| Formula | Space group | Case | Functional | Remark | Result | observed |
|---|---|---|---|---|---|---|
| SC16 GaAs | - | +2.4% biaxial strain in the (001) plane | DFT (LDA) | - | energy relative to the unstrained cell 9.926 meV/atom; mean in-plane stress, positive in tension 3.071 GPa | - |
| PuFe2 | P63/mmc | - | DFT (LDA) | doubtful: the cells may be in different spin or electronic states, so their differences needn't come from the stated change | volume 12.4 Å³ per atom | - |
| Ni₃Ag | Pm3̄m | - | PET-OMat-S (machine-learned potential) | - | volume 12.4 Å³ per atom | - |
| Fe₄C₂AsSe | P6̄m2 | - | hybrid DFT (HSE06) | doubtful: it relaxed to a cell whose proportions differ from the given one's by over 8% | density of states within about 0.2 eV of the Fermi level 0.334 states/eV per atom; spin polarisation near the Fermi level 24.61 %; largest spin moment on one atom 3.168 μB | - |
| Mg₂TiPb | P4/mmm | - | DFT (PBEsol) | - | elastic Debye temperature 320.6 K | - |
| PdAu₄ | Immm | - | DFT (r2SCAN) | - | formation energy -0.07 eV per atom | - |
| Ru4Rh2NiAl7 | C2/m | at 9 GPa | DFT (r2SCAN) | - | density of states within about 0.4 eV of the Fermi level 0.269 states/eV per atom | - |
| BaPdS2O | Cmcm | - | MACE-MPA-0 (machine-learned potential) | - | formation energy -1.14 eV per atom | - |
| AgFe₂SbTe₄ | Aem2 | +2.4% biaxial strain in the (001) plane | hybrid DFT (HSE06) | doubtful | computed band gap 0.32 eV | - |
| Ba₂ZnO₃ | P3̄m1 | - | rigid-ion Morse (force field) | doubtful: it relaxed to a cell whose proportions differ from the given one's by over 8% | elastic constant C11 24.16 GPa; elastic constant C12 119.8 GPa; elastic constant C13 54.47 GPa; elastic constant C33 155.3 GPa; elastic constant C44 45.36 GPa | - |
| LaFCl₂ | R3m | +1.5% uniaxial strain along [1-100] | vdW-DF2 | - | volume 25.4 Å³ per atom | - |
| VCu₃ | Fm3̄m | - | DFT (PBEsol) | - | formation energy 0.15 eV per atom | - |
| Ta₂MnPd₉ | I4/mmm | - | r2SCAN+rVV10 | not the ground state | density of states within about 0.4 eV of the Fermi level 0.487 states/eV per atom; spin polarisation near the Fermi level 6.81 %; largest spin moment on one atom 4.423 μB | - |
| Sc₃Cu₂Ag₃ | P6̄2m | - | DFT (PBEsol) | - | formation energy -0.26 eV per atom | - |
| CAsF₅N₂OS₂ | P2₁/c | - | r2SCAN+D3(BJ) | - | volume 14.1 Å³ per atom | volume = 14.87 Å³/atom (diffraction) |
| YbPo | Fm3̄m | - | hybrid DFT (HSE06) | - | computed smallest direct gap 1.611 eV | - |
| MnFe₉CoPt | P4mm | - | PBEsol+DMFT | - | largest lasting moment of a d shell in the paramagnet 2.995 μB; largest instantaneous moment of a d shell 3.331 μB | - |
| RbCrSe₂ | R3̄m | - | DFT (LDA) | - | volume 23.2 Å³ per atom | - |
| Ca₂PdAu₃Cd₂ | P3m1 | on the lattice of Ca2PdAu3In2 | DFT (PBEsol) | - | elastic constant C33 106.0 GPa; elastic constant C44 25.52 GPa; Poisson's ratio (Hill average) 0.360; longitudinal speed of sound in a polycrystal 3.328 km/s; transverse speed of sound in a polycrystal 1.555 km/s; elastic Debye temperature 188.3 K | - |
| Fe₅Al₃ | Im3̄m | - | DFT (r2SCAN) | - | density of states within about 0.2 eV of the Fermi level 0.772 states/eV per atom; spin polarisation near the Fermi level -50.67 %; largest spin moment on one atom 2.780 μB | - |
| MoSTe | P6₃mc | - | HSE06@PBE | - | computed band gap 0.88 eV | - |
| Ba2SnO2Te2 | P21/m | - | DFT (r2SCAN) | - | median energy of the optical transitions 5.472 eV | - |
| MgHg₂Zn₃Te₆ | Pmm2 | at 1 GPa | PET-OMAD-S (machine-learned potential) | - | volume 30.3 Å³ per atom | - |
| C₄H₉N₅ | C2/c | -1.5% biaxial strain in the (001) plane, other dimensions held | r2SCAN+D3(BJ) | - | computed band gap 5.59 eV | - |